Computed values

compound & space group & case & functional & remark & result & lab value \\
\hline
CsAsSeS$_{5}$ & No. 31 & - & r²SCAN+rVV10 & - & G-modulus 4 GPa; E-modulus 10 GPa & - \\
Pd$_{2}$CsS$_{3}$ & No. 166 & - & r²SCAN+rVV10 & - & cell volume per atom 25 Å³/atom & - \\
RhScSi & No. 62 & elements: metals & DFT (r2SCAN) & - & lowest antisite pair formation energy 2.85 eV & - \\
BaAuC6 & Immm & - & r²SCAN+rVV10 & - & total magnetic moment per atom 0.0 μB per atom & - \\
ThGeO & Pmmm & - & DFT (r2SCAN) & - & ΔH$_{f}$ -2.4 eV atom⁻¹ & - \\
IrOs$_{2}$Re & No. 63 & - & DFT (r2SCAN) & - & bulk elastic modulus 415 GPa & - \\
CrSi$_{2}$ & No. 139 & - & DFT-LDA & - & ΔH$_{f}$ -0.5 eV atom⁻¹ & CrSi2 (P6222): formation enthalpy = -23 kcal/mol (298 K) \\
Bi12TiO20 & I23 & (110) surface, slab: large & the study of adsorption in HSE06+D4 (starting from r²SCAN's structures) & - & energy of adsorption of OH from the D4-corrected HSE06 hybrid functional 1.52 eV & - \\
BaSn2As2 & R-3m & - & hybrid DFT (HSE06) & - & band gap E$_{g}$ of an isolated single layer at the HSE06 level 1.25 eV & - \\
BiRb$_{2}$SbTe$_{4}$ & No. 166 & - & r²SCAN+rVV10 & - & total magnetic moment per atom 0.0 μB per atom & - \\
VScO$_{4}$ & No. 2 & - & hybrid DFT (HSE06) & - & calculated smallest valence-to-conduction band separation at the same k-point 4.02 eV & VScO4 (I41/amd): optical gap = 3.49 eV (77 K, lowest band of the luminescence excitation spectrum) \\
GaAsO$_{4}$ & No. 74 & - & hybrid DFT (HSE06) & - & calculated energy gap 4.7 eV & - \\
Cu$_{3}$AsSeS$_{3}$ & No. 8 & (021) facet & the study of adsorption in HSE06+D4 (starting from r²SCAN's structures) & - & H* adsorption energy ΔE$_{ads}$ (hybrid DFT, HSE06+D4) -1.26 eV; energy of adsorption of CH$_{3}$ from the D4-corrected HSE06 hybrid functional -0.64 eV; difference in adsorption energies (H minus CH$_{3}$) at the HSE06-D4 level -0.62 eV & - \\
GaY$_{5}$Te$_{4}$ & No. 12 & (31$\bar{2}$) facet & DFT (r2SCAN) & on (31−2), N next to Y, H to Ga and Y & E$_{a}$(NH$_{3}$* dissociation, r2SCAN) 0.96 eV; r²SCAN transition state energy for dissociative chemisorption of NH$_{3}$ -0.11 eV; NH$_{3}$ dissociated-state energy with the fragments next to each other (r2SCAN meta-GGA) -1.13 eV & - \\
Zn$_{3}$PtMo$_{6}$N$_{2}$ & No. 155 & neutral missing nitrogen atom (v$_{\mathrm{N}}$), N-rich & DFT (r2SCAN) & - & energy of formation 1.9 eV & - \\
PtSmPr & No. 62 & - & DFT (r2SCAN) & - & ΔH$_{f}$ -0.9 eV atom⁻¹ & - \\
SrLa2SnF4 & R-3m & - & DFT (r2SCAN) & - & bulk elastic modulus 63 GPa & - \\
Hg$_{4}$Ta$_{13}$Ti$_{3}$ & No. 25 & - & DFT (PBEsol) & - & calculated energy gap 0.0 eV & - \\
GaNaKRbCl$_{6}$ & No. 4 & - & DFT (r2SCAN) & - & G-modulus 8 GPa; E-modulus 20 GPa & - \\
SrIr2BeB & Fdd2 & neutral Sr vacancy, Sr-rich & DFT (r2SCAN) & - & energy of formation 4.3 eV & - \\
Bi$_{2}$K$_{3}$SbSe$_{6}$ & No. 12 & - & DD-r²SCANH with spin-orbit coupling & - & calculated energy gap 1.2 eV & - \\
Al$_{2}$Sr$_{2}$C$_{2}$O & No. 166 & - & DFT (r2SCAN) & - & electronic part of the relative permittivity at the r²SCAN level 6.43 & - \\
WMo2B2 & P4/mbm & - & DFT (r2SCAN) & - & mass per unit volume 11.56 g/cm³; signed distance to the hull of all other phases (positive above) 54 meV atom⁻¹; atomization energy per atom 6.68 eV atom⁻¹; density of states at the Fermi level 0.46 per eV per atom & - \\
AlSiTe$_{3}$ & No. 162 & - & r²SCAN+D4 & - & mass per unit volume 4.95 g/cm³; signed distance to the hull of all other phases (positive above) -8 meV atom⁻¹ & - \\